{"compound": "zinc metasilicate", "space_group": "C2/m", "method": "DFT-PBE", "lowest optical phonon at the zone centre (negative if imaginary) [cm⁻¹]": 104.6}
{"compound": "rocksalt indium(III) arsenide", "experiment": "InAs (F-43m): volume 27.79 Å³/atom (diffraction)", "method": "DFT-r2SCAN", "volume [Å³ per atom]": 23.0}